Calculated properties

## BiInS3 [R-3]
MACE-MPA-0 (machine-learned potential) results
elastic constant C44: 19.35 GPa
highest zone-centre vibration of the computed cell: 285.7 cm⁻¹
Poisson's ratio (Hill average): 0.373
longitudinal speed of sound in a polycrystal: 3.946 km/s
transverse speed of sound in a polycrystal: 1.776 km/s
elastic Debye temperature: 203.4 K

## Ni2MgSb [Fm-3m]
DFT-PBEsol results
density of states within about 0.2 eV of the Fermi level: 0.419 states/eV per atom
mean Fermi velocity: 6.289 10⁵ m/s
Drude plasma energy (mean over directions): 5.631 eV
resistivity times mean free path, ρλ (mean over directions): 10.05 10⁻¹⁶ Ω m²

## 3R-MoSe2
rev-vdW-DF2 results
remark: without LO-TO splitting
highest zone-center phonon: 341 cm⁻¹
experiment: MoSe2 (bilayer, P63/mmc): highest zone-centre phonon 354 cm⁻¹ (few layers, 2 layers, 4 K, near-resonant Raman)

## PtNi5 [P-6m2], -0.75% biaxial strain in the (0001) plane
MEAM (force field) results
remark: without LO-TO splitting
highest zone-center phonon: 293 cm⁻¹

## wurtzite AlAs [P63mc]
DFT-HSE06 results
calculated smallest direct gap: 2.556 eV
experiment: AlAs (zincblende, F-43m): smallest direct gap 3.1 eV (low temperature)

## InGa3BSb5 [R3m]
BLYP results
calculated band gap: 0.00 eV

## LiZrPtIn [F-43m], -1% biaxial strain parallel to (001)
DFT-r2SCAN results
volume: 17.1 Å³ per atom

## Mo3S3Se2Te [Cm], -0.75% biaxial strain parallel to (001)
HSE06+D3(BJ) results
calculated smallest direct gap: 1.750 eV
energy relative to the unstrained cell: 1.702 meV/atom
mean in-plane stress, positive in tension: -2.019 GPa

## Ca4BiTe2Br [I4/mmm]
DFT-HSE06 results
remark: without LO-TO splitting
highest zone-center phonon: 180 cm⁻¹

## La4O [Pm-3m]
DFT-PBEsol results
lowest optical phonon at the zone centre (negative if imaginary): 76.42 cm⁻¹
electron-phonon coupling constant λ: 0.946
electrons' mean free path at 300 K: 2.752 nm

## AgTi4SnC2 [P-6m2]
rev-vdW-DF2 results
remark: doubtful: it includes the strain energy of another functional's geometry
formation energy: -0.67 eV per atom

## RbCaSbCl6 [P312]
DFT-HSE06 results
calculated band gap: 4.45 eV

## Ta2NbSe6H3 [Cm]
SevenNet-0+D3(BJ) (machine-learned potential) results
shear modulus (Hill average): 16.45 GPa
Young's modulus (Hill average): 45.92 GPa
highest zone-centre vibration of the computed cell: 1180 cm⁻¹
energy of mixing from TaSe2H and NbSe2H in the R3m structure: -4.923 meV/atom
Poisson's ratio (Hill average): 0.396

## Al3GaP2As2 [Amm2], under uniaxial strain of +0.8% in the [100] direction
r2SCAN+D3(BJ) results
static dielectric constant: 10.4

## Mn2GeSiAs4 [I-4]
DFT-r2SCAN results
remark: not the ground state
volume: 23.3 Å³ per atom

## VCoSi [F-43m], (001) in-plane biaxial strain of +2.4%, no out-of-plane cell relaxation
PET-OMat-S (machine-learned potential) results
remark: without LO-TO splitting
highest zone-center phonon: 342 cm⁻¹